First-principles data

formula; symmetry; system; method; remark; result; lab value
WMo; -; slab cut parallel to the (001) plane, ~10 Å slab cut parallel to the {211} planes of the cubic parent structure; DFT (PBEsol); -; WF 4.30 eV; -
Mo2S3Se; Cm, #8; 2D form, 2 layers thick; HSE06@PBE; -; calculated bandgap energy 1.55 eV; Mo2S3Se (alloy, P63/mmc): optical gap = 1.79 eV (1 layer, photoluminescence)
Ga3PAs2; P3m1, #156; neutral gallium self-interstitial, 24-atom simulation cell; PBE+D3(BJ); -; "calculated widest band gap in the vicinity of the Fermi level 0.298 eV; calculated highest occupied to lowest unoccupied eigenvalue gap 0.000 eV"; -
CuZnO2; -; slab cut parallel to the (110) plane, ~8 Å slab cut parallel to {110} of the tetragonal parent structure, with Ge occupying the outermost Cu sites; r2SCAN meta-GGA; -; valence band maximum below the vacuum level 5.61 eV; -
Ge2TeSe; Pm, #6; -; DFT (PBE); -; "theoretical density 5.572 g/cm³; mean NN distance 2.698 Å; average distance from Te to its 3 nearest neighbors 2.869 Å; average distance from Se to its 3 nearest neighbors 2.658 Å"; -
MgZnO2; R-3m; (11-20) surface, 7.5 Å film; DFT (PBE); doubtful: it includes the strain energy of another functional's geometry; surface energy γ 1.98 J/m²; -
rocksalt LiCl; Fm-3m, #225; neutral hydrogen interstitial, in the lithium-rich limit, using a cell of 32 atoms; vdW-DF-cx; -; energy of formation 2.71 eV; -
(001)-oriented rocksalt ScSe surface; Fm-3m, #225; slab thickness = 21.6 Å; r2SCAN meta-GGA; -; WF 3.03 eV; -
RuRhAl2; P4/mmm, #123; gold-for-rhodium substitution, 25% Au substitution; DFT (PBEsol); -; mean density of states in a window of roughly ±0.4 eV centred on E_F 0.225 states/eV per atom; -
Zn2BVAs4; I-4, #82; germanium-for-boron substitution, 1-in-4 replacement; DFT (PBEsol); -; "net spin magnetization integrated over the cell 0.926 μB; largest local magnetic moment (spin contribution) 0.287 μB"; -
SrMgCuSb2; P3m1, #156; tellurium-for-antimony substitution (next to 1 Cu and 3 Mg), 1-in-12 replacement; DFT (PBEsol); -; "cell parameter a 4.440 Å; unit-cell parameter c 7.907 Å; ⟨d_NN⟩ (dopant site, 4-fold coordination) 2.932 Å; relative variation of the volume per atom 0.582 %"; -
InGaAl2O6; Cm, #8; -; PBE+D3(BJ); doubtful: it includes the strain energy of another functional's geometry; excess enthalpy over a mechanical mixture of Cm GaAlO3 and Cm InAlO3 -17.25 meV/atom; -
Hf2VRe3; P63/mmc; -; SevenNet-l3i5 (machine-learned potential); -; heat of formation -0.42 eV/atom; -
BiInS3; -; germanium-for-indium substitution in a sheet, 1-in-7 replacement; DFT-LDA; -; calculated highest occupied to lowest unoccupied eigenvalue gap 0.155 eV; -
PtInAl; I-4m2, #119; silver-for-platinum substitution, doped with 12.5% silver and biaxially strained by +3.6% in the (001) plane; DFT (PBEsol); -; "cell parameter a 4.510 Å; unit-cell parameter c 5.949 Å; ⟨d_NN⟩ (dopant site, 8-fold coordination) 2.787 Å; relative variation of the volume per atom 0.784 %"; -
Li3LaBi2; P-3m1, #164; -; PET-OMat-S (machine-learned potential); -; heat of formation -0.72 eV/atom; -
(001)-oriented Ru2Al3 surface; I4/mmm, #139; slab thickness = 21.5 Å; DFT (PBE); doubtful; mean density of states in a window of roughly ±0.2 eV centred on E_F 0.240 states/eV per atom; -
WO2; R3m, #160; 2D form, 4 layers thick; r2SCAN meta-GGA; -; E_vac − E_CBM 5.28 eV; -
(110)-oriented AlSb surface; F-43m, #216; slab thickness = 13.1 Å; r2SCAN meta-GGA; -; surface energy γ 0.66 J/m²; -
Y2Se3; -; neutral selenium vacancy (6-fold site) in a sheet, in the yttrium-rich limit, using a cell of 35 atoms; vdW-DF-C09; doubtful: it includes the strain energy of another functional's geometry; energy of formation 1.70 eV; -
InGaP2; Cm, #8; -; HSE06 hybrid DFT; -; calculated bandgap energy 1.20 eV; InGaP2 (phase not stated): band gap = 1.83 eV (p-type layer in tandem cell)
PdSe2; Pa-3; (001) surface, 6.3 Å film; DFT-LDA; doubtful: it includes the strain energy of another functional's geometry; surface energy γ 0.48 J/m²; -
(100)-oriented VOTe surface; Cmmm, #65; slab thickness = 12.8 Å; DFT (PBE); -; "mean NN distance 2.124 Å; geometric slab thickness excluding atomic radii 11.86 Å; shortest nearest-neighbor distance 1.753 Å"; -
(001)-oriented SnF2 surface; P41212, #92; slab thickness = 10.7 Å; PET-OMAD-S (machine-learned potential); -; surface energy γ 0.19 J/m²; -